Simulation summary

Q: What does PBEsol give for hexagonal Ca₂AsH [P6̄m2, #187] (at a pressure of 6 GPa)?
A: The volume is 24.3 A^3/atom.

Q: What does LAK give for trigonal ordered Hf₁.₅Zr₀.₅NbN₃ [P3m1, #156] (biaxially strained by -1.2% in the (0001) plane)?
A: The theoretical band gap Eg is 0.00 eV.

Q: What does PBE give for A-lanthana (biaxially strained by -2.4% in the (0001) plane)?
A: The total energy per atom referenced to zero strain is 14.55 meV atom⁻¹ and the mean biaxial stress (tension positive) is -5.957 GPa.

Task: estimate the PBEsol result for trigonal Ti₃Mo₂Cu₅ [P3m1, #156] (at a pressure of 10 GPa).
Answer: volume 13.1 A^3/atom

Task: estimate the LDA result for rhombohedral CuAlNBr [R3m, #160] (remark: doubtful: it includes the strain energy of another functional's geometry).
Answer: enthalpy of formation -0.11 eV atom⁻¹

Task: estimate the rigid-ion Morse (force field) result for Mg4Zn3O7 [R-3m] (remark: without LO-TO splitting).
Answer: highest-frequency Γ mode without LO–TO splitting 722 cm⁻¹

Task: estimate the PBE result for hexagonal Ti₄SiPd [P6̄m2, #187].
Answer: volume 15.9 A^3/atom

Q: What does PBEsol give for ZrWN2 [P-6m2] (+3% uniaxial strain along [0001])?
A: The DOS within ~0.2 eV of EF is 0.151 states/eV per atom, the mean Fermi speed is 3.132 10⁵ m/s, the total energy per atom referenced to zero strain is 12.28 meV atom⁻¹ and the uniaxial stress (+ tensile, − compressive) is 12.27 GPa.

Q: What does PBE+U give for trigonal MgCr₂Si₂O₈ [P3̄c1, #165]?
A: The enthalpy of formation is -2.66 eV atom⁻¹.

Task: estimate the PET-OMAD-S (machine-learned potential) result for TiSiC2 [R3m] (remark: without LO-TO splitting).
Answer: highest-frequency Γ mode without LO–TO splitting 744 cm⁻¹

Q: What does PBEsol give for orthorhombic WRuP₂ [Pmn2₁, #31] (+3% shear deformation between [100] and [001])?
A: The DOS within ~0.2 eV of EF is 0.610 states/eV per atom, the total energy per atom referenced to zero strain is 4.513 meV atom⁻¹ and the shear stress component is 3.531 GPa.

Q: What does PBEsol give for Al8P3As5 [Pm] (-1.2% uniaxial strain along [001]) (remark: without LO-TO splitting)?
A: The highest-frequency Γ mode without LO–TO splitting is 440 cm⁻¹.

Q: What does MACE-MPA-0 (machine-learned potential) give for triclinic ordered Hf₀.₇₅Zr₀.₂₅O₂ [P1, #1] (biaxially strained by +0.75% in the (001) plane)?
A: The total energy per atom referenced to zero strain is 1.842 meV atom⁻¹ and the mean biaxial stress (tension positive) is 3.386 GPa.

Task: estimate the SCAN result for orthorhombic VGeSi [Fdd2, #43] (uniaxially strained by +1.5% along [100]).
Answer: DOS within ~0.2 eV of EF 0.579 states/eV per atom

Task: estimate the SevenNet-0 (machine-learned potential) result for monoclinic PtAgCu₂ [C2/m, #12].
Answer: enthalpy of formation -0.02 eV atom⁻¹

Task: estimate the PBEsol result for a two-dimensional (2D) nanosheet of germanium phosphide (GeP).
Answer: electron effective mass 0.26 m_0

Q: What does r2SCAN+rVV10 give for trigonal PdPtNi [P3m1, #156]?
A: The magnetic moment is 0.56 μB per atom.

Q: What does LAK give for tetragonal Hf₂VRh [I4₁/amd, #141] (remark: doubtful: it includes the strain energy of another functional's geometry)?
A: The relative energy taking the P4/mmm atomic ordering with 33% unlike-species pairs as zero is 1.595 meV atom⁻¹.

Q: What does PBEsol give for orthorhombic Sr₂BiTaO₆ [Amm2, #38] (at a pressure of 4.5 GPa) (remark: doubtful)?
A: The theoretical band gap Eg is 0.86 eV.

Q: What does rigid-ion Morse (force field) give for SnSiO4 [Pmmm]?
A: The volume is 10.2 A^3/atom.

Task: estimate the PBEsol result for trigonal ordered Ga₁.₅Al₀.₅NP [P3m1, #156] (biaxially strained by -2% in the (112̄0) plane).
Answer: volume 15.1 A^3/atom

Q: What does MACE-MPA-0 (machine-learned potential) give for zinc-blende GaSb [F-43m] (+3% biaxial strain in the (001) plane) (remark: without LO-TO splitting)?
A: The highest-frequency Γ mode without LO–TO splitting is 193 cm⁻¹.
In experiments on unstrained GaSb (zinc blende, F-43m), the highest zone-centre phonon is 225.6 cm⁻¹ (Raman scattering).

Q: What does r2SCAN give for trigonal ordered AlAs₀.₅Sb₀.₅ [P3m1, #156] (biaxially strained by -1% in the (0001) plane) (remark: without LO-TO splitting)?
A: The highest-frequency Γ mode without LO–TO splitting is 379 cm⁻¹.

Q: What does r2SCAN+SOC give for trigonal TaSiC₂ [P3m1, #156] (remark: doubtful: it includes the strain energy of another functional's geometry)?
A: The enthalpy of formation is -0.15 eV atom⁻¹.

Q: What does PET-MAD-S 1.6 (machine-learned potential) give for hexagonal ordered Ca₀.₅Ba₀.₅H₂ [P6̄m2, #187]?
A: The single-crystal elastic constant C11 is 44.87 GPa, the single-crystal elastic constant C12 is 79.54 GPa, the single-crystal elastic constant C13 is 20.09 GPa, the single-crystal elastic constant C33 is 46.39 GPa and the single-crystal elastic constant C44 is 27.36 GPa.

Task: estimate the PBEsol result for MoCrC2 [P63/mmc] (-2% biaxial strain in the (0001) plane).
Answer: unit cell dimension a 2.738 Å, c lattice constant 10.98 Å, volumetric mass density 8.012 g/cc, mean distance to the closest neighbouring atom 2.057 Å, distance from chromium to the closest atom in its first coordination shell 2.018 Å and maximum first-shell bond length around chromium 2.018 Å

Task: estimate the HSE06@PBE result for cubic ordered Ba₀.₅Sr₀.₅HfO₃ [Fm3̄m, #225] (biaxially strained by -1.5% in the (001) plane).
Answer: theoretical band gap Eg 5.43 eV

Task: estimate the PBE+D3 result for trigonal CdZn₂Te₃ [P3m1, #156].
Answer: volume 30.8 A^3/atom

Task: estimate the PET-OMat-S+D3(BJ) (machine-learned potential) result for rhombohedral CsPt₂S₃ [R3̄m, #166].
Answer: enthalpy of formation -0.74 eV atom⁻¹

Task: estimate the LDA result for monoclinic Zr₄Cr₃N₇ [C2/m, #12].
Answer: magnetic moment 0.53 μB per atom

Q: What does LDA give for YScAlN3 [Imm2]?
A: The volume is 11.2 A^3/atom.

Task: estimate the GFN1-xTB (tight binding) result for tetragonal Ga₂AlP₃ [I4̄m2, #119].
Answer: Hill-averaged shear modulus GH 37.02 GPa, E_VRH 94.32 GPa, single-crystal elastic constant C11 125.5 GPa, single-crystal elastic constant C12 31.07 GPa, single-crystal elastic constant C13 52.31 GPa and single-crystal elastic constant C33 103.3 GPa